At the DSH level, Na$_2$SrPbBr$_6$ [R3] (using the Na$_2$SrPbCl$_6$ cell parameters) shows a calculated smallest direct gap of 5.741 eV.
At the HSE06 level, MgZn$_2$Se$_3$ [Imm2] shows a calculated smallest direct gap of 2.782 eV.
According to SCAN+rVV10, Mg$_4$TaNbN$_6$ [Cm] has a calculated smallest direct gap of 3.326 eV.
According to sX-LDA, AgAuAl$_2$O$_4$ [P$\bar{6}$m2] (at a pressure of 10 GPa) has a calculated smallest direct gap of 3.317 eV.
At the LDA level, Cu2GaAlTe4 [I-4] shows a calculated smallest direct gap of 0.703 eV. Experiment gives Cu2GaAlTe4 (alloy, I-42d) a band gap of 1.45 eV (nanostructure).
At the HSE06+D3(BJ) level, TaNb$_2$Se$_6$H$_3$ [Cm] shows a calculated smallest direct gap of 2.185 eV.
At the r2SCAN level, LiCdAlS3 [Cm] shows a calculated smallest direct gap of 2.911 eV.
According to vdW-DF-cx, Ga$_3$AlAsSb$_3$ [Cm] has a calculated smallest direct gap of 0.155 eV.
According to GLLB-SC, HfTi$_3$Si$_2$C$_6$ [P3m1] (+0.75% (0001) biaxial strain) has a calculated smallest direct gap of 1.839 eV.
According to HSE06+D3(BJ), VF$_5$ [Cc] (at a pressure of 2 GPa) has a calculated smallest direct gap of 5.455 eV.
At the PBE0 level, HfSiO4 [I41/amd] shows a calculated smallest direct gap of 8.550 eV.
According to PBE0-1/3, CsHf2N3 [P-3m1] has a calculated smallest direct gap of 4.150 eV.
According to HSE06, YAlO$_3$ [R$\bar{3}$c] has a calculated smallest direct gap of 6.809 eV.
At the PBEsol level, Be$_3$MgSeTe$_3$ [R3m] (-1.6% strain applied along the [0001] axis) shows a calculated smallest direct gap of 1.572 eV.
At the r2SCAN+rVV10 level, CdHg$_3$ZnS$_5$ [Imm2] (at a pressure of 2 GPa) shows a calculated smallest direct gap of 0.540 eV.
According to HSE06, GeSe$_2$ [I$\bar{4}$2d] (-1.5% (110) biaxial strain) has a calculated smallest direct gap of 2.806 eV. As measured, unstrained GeSe2 (P21/c) has a band gap of 2.5 eV (crystalline).
According to TPSSh, GeS$_2$ [P2$_1$/c] has a calculated smallest direct gap of 3.502 eV.
According to SCAN, Cs2Ca2SbBi [P4mm] has a calculated smallest direct gap of 1.779 eV.
At the DSH level, rhombohedral Al4C3 [R-3m] shows a calculated smallest direct gap of 3.072 eV.
According to BEEF-vdW, LuOI [P4/nmm] (using the LaOI cell parameters) has a calculated smallest direct gap of 3.285 eV.
At the revM06 level, Na3SeO4H [P-43m] shows a calculated smallest direct gap of 5.867 eV.
At the rVV10 level, V$_2$O$_5$ [P$\bar{1}$] (+2% strain applied along the [100] axis) shows a calculated smallest direct gap of 1.910 eV. In experiments on unstrained V2O5 (Pmmn), the smallest direct gap is 2.3 eV (powder, diffuse reflectance).
According to HSE06, CsNaOsO$_4$ [I$\bar{4}$] (-1.5% biaxial strain in (100), no Poisson relaxation) has a calculated smallest direct gap of 2.654 eV.
According to HSEsol, Ca2In3GaTe8 [Pm] has a calculated smallest direct gap of 1.723 eV.